First-principles data

* Hg2 O3 Zn1 [Cc, No. 9]: DFT-PBEsol bulk elastic modulus 96 GPa
* Cd1 In1 P1 S1 [R3m, No. 160]: PET-OMAD-S (machine-learned potential) bulk elastic modulus 60 GPa
* As5 B2 Ga4 Sb1 [P3m1, No. 156]: PET-MAD-S 1.6 (machine-learned potential) bulk elastic modulus 77 GPa
* Br2 I2 O1 Tl1 W1 [C2/m, No. 12]: rVV10 bulk elastic modulus 32 GPa
* SrCaAuAg [F-43m]: HISS bulk elastic modulus 35 GPa
* Ba2Ta2Se2OF2 [I4/mmm]: DFT-PBEsol bulk elastic modulus 85 GPa
* Al2 Ga1 P2 Sb1 [I$\bar{4}$m2, No. 119]: PET-MAD-S 1.6 (machine-learned potential) bulk elastic modulus 68 GPa
* Ge1 Pt1 V1 [P2$_{1}$/m, No. 11]: DFT-PBEsol bulk elastic modulus 206 GPa
* Al1 Mn1 Nb1 [P6$_{3}$/mmc, No. 194]: DFT-PBEsol bulk elastic modulus 151 GPa
* Ag2 Rh1 Sc1 [I4/mmm, No. 139]: PET-OMat-S (machine-learned potential) bulk elastic modulus 116 GPa
* Al2 As2 In1 N1 [P3m1, No. 156]: DFT-PBEsol bulk elastic modulus 83 GPa
* Al1 As2 In2 Sb1 [Cm, No. 8]: PET-OMAD-S (machine-learned potential) bulk elastic modulus 53 GPa
* magnesite (MgCO$_{3}$) [R$\bar{3}$c, No. 167], at 10 GPa: DFT-PBEsol bulk elastic modulus 160 GPa [measured: MgCO3 (R-3c) at ambient pressure: bulk modulus = 114 GPa (Voigt-Reuss-Hill average of ultrasonic constants)]
* Au2 Hf3 [I4/mmm, No. 139]: PET-OMAD-S (machine-learned potential) bulk elastic modulus 126 GPa
* Bi1 Pt1 S1 [P2$_{1}$3, No. 198]: DFT-PBEsol bulk elastic modulus 113 GPa
* Ag3 Mg2 Ni1 [R$\bar{3}$m, No. 166]: PET-OMat-S (machine-learned potential) bulk elastic modulus 80 GPa